Calculated properties

zinc-blende GaSb (space group F-43m), at 2 GPa | r²SCAN+SOC | average volume per atom 27.9 Å³/atom
rock-salt titanium monocarbide, biaxial ε∥ = +0.8%, (001) plane | MEAM (force field) | average volume per atom 10.9 Å³/atom [expt.: unstrained TiC (Fm-3m): volume 10.13 Å³/atom (diffraction)]
InB3N4 (space group P-43m), biaxial ε∥ = +1.5%, (001) plane | r2SCAN | average volume per atom 8.2 Å³/atom
cadmium(II) oxide (CdO) (space group Fm-3m) | PET-OMAD-S (machine-learned potential) | average volume per atom 13.0 Å³/atom [expt.: volume 12.94 Å³/atom (diffraction)]
2H-carborundum (space group P63mc), under an applied pressure of 10 GPa | PET-MAD-S 1.6 (machine-learned potential) | average volume per atom 9.9 Å³/atom [expt.: SiC (P63mc) at ambient pressure: volume 10.34 Å³/atom (diffraction)]
Ru2Si (space group P-62m) | PBEsol | average volume per atom 13.2 Å³/atom
iridium dioxide (IrO2) (space group P42/mnm), under an applied pressure of 3 GPa | PBEsol | average volume per atom 10.4 Å³/atom [expt.: IrO2 (P42/mnm) at ambient pressure: volume 10.68 Å³/atom (diffraction)]
cubic mercuric telluride (space group F-43m) | SCAN | average volume per atom 34.2 Å³/atom [expt.: volume 33.85 Å³/atom (diffraction)]
marcasite FeS2 (space group Pnnm), -1.5% uniaxial strain along [001] | LDA | average volume per atom 12.8 Å³/atom [expt.: unstrained FeS2 (Pnnm): volume 13.61 Å³/atom (diffraction)]
cubic perovskite caesium cadmium bromide | PET-OMat-S (machine-learned potential) | average volume per atom 35.5 Å³/atom [expt.: volume 30.28 Å³/atom (diffraction)]
Ru2GeTi (space group P4/mmm) | MACE-MPA-0 (machine-learned potential) | average volume per atom 14.1 Å³/atom
cubic disodium sulfide | PBEsol | average volume per atom 23.0 Å³/atom [expt.: volume 23.39 Å³/atom (diffraction)]